Simulation summary

Crystal  Space group  Case  Method  Atomic volume [Å^3/atom]  lab value
V2Pt2S6TeSe  Cm  -  r2SCAN+D3(BJ)  20  -
intermetallic La2NiAg  R3m  -  GGA-PBEsol  27  -
GaSb-I  -  -  DFT-LDA  28  -
MnPd2Pb  Fm-3m  -1.2% biaxial strain in the (001) plane  TM  17  -
rubidium magnesium arsenide (RbMgAs)  P4/nmm  -  BLYP  31  -
intermetallic ReAlSn  I4mm  -  WC  16  -
weberite-type Y3TaO7  C2221  -  HSEsol  13  volume = 13.17 Å³/atom (diffraction)
Sr2Sn4Sb3As  Cm  -  GGA-PBEsol  30  -
intermetallic SrMgZn2Ga2  P-3m1  -  PET-OMAD-S (machine-learned potential)  20  -
ordered Al0.5Ga0.5Se  Cm  -  rVV10  26  -
ordered Sn0.125Si0.875  R3  -  r2SCAN meta-GGA  20  -
CuGa2AsS2  I-4m2  +1% uniaxial strain along [100]  HISS  20  -
intermetallic SrMgZn3  I-4m2  -  GGA-PBEsol  21  -
magnesium copper phosphide (MgCu4P2)  P42/mnm  ε_biax = -1.6% in the (001) plane  SevenNet-0 (machine-learned potential)  13  -
intermetallic Ti2RuRh  Fm-3m  -  r2SCAN meta-GGA  15  -
AlBN2  P3m1  ε_biax = -0.5% in the (0001) plane  PET-MAD-S 1.6 (machine-learned potential)  8  -
BaHOBr  P63mc  -  r2SCAN meta-GGA  24  -
γ-TeO2  -  -2.4% [100] uniaxial strain  AM05  16  unstrained TeO2 (P212121): volume = 15.23 Å³/atom (diffraction)
intermetallic Y5Ga  P4/mmm  -  SevenNet-0 (machine-learned potential)  30  -
MgHg3SeTe3  R3m  -  DFT-LDA  32  -
intermetallic MgSc2Hf  Cmmm  -  r2SCAN+D3(BJ)  23  -
CdHg2ZnS3Se  Pm  -  GGA-PBEsol  24  -
potassium gold chloride (K2AuCl4)  P4/mmm  -  optB88-vdW  29  -
aluminum tin selenide (Al2SnSe)  I-42d  -  PET-OMAD-S (machine-learned potential)  27  -